rhombohedral ordered In₀.₅Al₀.₅Se (R3̄m)
functional: DFT (PBEsol)
elastic constant C33: 89.88 GPa
elastic constant C44: 19.27 GPa
ν (Hill average): 0.305
polycrystalline longitudinal sound velocity: 3.945 km s⁻¹
speed of sound (shear waves, polycrystal): 2.090 km s⁻¹
Debye temperature derived from elastic moduli: 245.2 K

monoclinic MgSc₂Se₂S₂ (C2)
functional: mTASK
hole eff. mass (directional harmonic avg.): 2.538 m_e

monoclinic InAl₃N₃As (Cm)
functional: WC
formation energy per atom: -0.73 eV atom⁻¹

hexagonal Nb₄GaC₂As (P6̄m2)
functional: PET-OMAD-S (machine-learned potential)
remark: without LO-TO splitting
highest phonon wavenumber at q = 0 (without LO–TO splitting): 626 cm⁻¹

Co2Pt2Cu3 (C2/m), +0.75% biaxial strain in the (001) plane
functional: DFT (r2SCAN)
magnetic moment: 0.62 μB/atom

trigonal TiPt₂S₅Se (P3m1), ε_biax = +1% in the (0001) plane
functional: M06-SX
calculated minimum direct band gap: 1.152 eV

Na3ReH6 (Fm-3m)
functional: DFT (PBEsol)
formation energy per atom: -0.02 eV atom⁻¹

rhombohedral Pb₃Sc₄O₉ (R3)
functional: HSE06+BSE
refractive index n at 589 nm with electron-hole interaction: 2.591

Pd
functional: DFT (PBEsol)
elastic constant C44: 77.62 GPa
ν (Hill average): 0.379
polycrystalline longitudinal sound velocity: 4.774 km s⁻¹
speed of sound (shear waves, polycrystal): 2.108 km s⁻¹
Debye temperature derived from elastic moduli: 290.3 K
experimental value: C44 = 71.6 GPa (fcc), Poisson's ratio = 0.393 (polycrystal, 291 K, pure, cast), longitudinal speed of sound = 4372 m/s (polycrystal, 293 K), transverse speed of sound = 1900 m/s (fcc), Debye temperature = 274 K (fcc)

rhombohedral SnS₂ (R3̄m), uniaxial strain ∥ [11̄00]: +1.2%
functional: rev-vdW-DF2
volume: 23.6 A^3/atom

PdSiTe (Pca21), +3% biaxial strain in the (100) plane, other dimensions held
functional: hybrid DFT (HSE06)
calculated energy gap: 0.00 eV

orthorhombic YTaN₂O (Pmc2₁)
functional: r2SCAN+rVV10
hole eff. mass (directional harmonic avg.): 0.905 m_e

tetragonal VCoGe (P4₂/mmc)
functional: PBEsol+DMFT
largest lasting magnetic moment of any d shell in the paramagnetic regime: 0.388 μ_B
maximum instantaneous local moment of a d shell: 1.954 μ_B
mass enhancement m*/m: 1.419

rutile TiO2 (P42/mnm)
functional: GFN1-xTB (tight binding)
energy difference ΔE with respect to the P63/mmc phase: -131.4 meV atom⁻¹

tetragonal Ca₂Li₅Al₂ (P4/mmm)
functional: PET-OMAD-S (machine-learned potential)
Hill shear modulus: 9.94 GPa
VRH Young's modulus: 26.05 GPa
elastic constant C11: 57.53 GPa
elastic constant C12: -2.42 GPa
elastic constant C13: 16.63 GPa
elastic constant C33: 31.04 GPa

Bi5SbS4Te5 (P3m1), +2% biaxial strain in the (0001) plane
functional: r2SCAN+D3(BJ)
volume: 30.9 A^3/atom

tetragonal CoPt₆In (P4/mmm)
functional: DFT (PBEsol)
remark: not the ground state
lattice constant a: 3.908 Å
c lattice constant: 7.869 Å
theoretical density: 18.58 g cm⁻³
mean nearest-neighbour (NN) spacing: 2.715 Å

monoclinic Ca₂IrAlO₆ (C2/m)
functional: DFT (PBEsol)
remark: doubtful
volume: 10.8 A^3/atom

L12 TiAl₃ (Pm3̄m)
functional: EAM (force field)
Hill shear modulus: 22.77 GPa
VRH Young's modulus: 59.33 GPa
elastic constant C11: 71.35 GPa
elastic constant C12: 39.61 GPa
elastic constant C44: 29.00 GPa
ν (Hill average): 0.303
experimental value: TiAl3 (tI8, I4/mmm): shear modulus = 93 GPa (polycrystal, average of single-crystal constants); TiAl3 (I4/mmm): Young's modulus = 215 GPa, Poisson's ratio = 0.196 (ultrasonic pulse echo)

Ca8InN4 (R-3m)
functional: DFT (r2SCAN)
formation energy per atom: -0.80 eV atom⁻¹

BaSiO3 (P212121), -1.2% biaxial strain in the (100) plane
functional: DFT (PBEsol)
volume: 15.5 A^3/atom

tetragonal Fe₂AlGe (I4/mmm)
functional: DFT (PBEsol)
theoretical density: 7.701 g cm⁻³
mean nearest-neighbour (NN) spacing: 2.428 Å
lattice constant a: 8.029 Å
c lattice constant: 5.654 Å

Nb6AlGaC2 (Amm2), +1% biaxial strain in the (010) plane
functional: DFT (r2SCAN)
density of states within about 0.2 eV of the Fermi energy: 0.414 states/eV per atom
strain energy Es: 2.428 meV atom⁻¹
average in-plane stress (tensile positive): 2.644 GPa

trigonal BaMnO₂ (P3₁21)
functional: DFT (PBEsol)
largest local spin magnetic moment μ_spin: 4.056 μ_B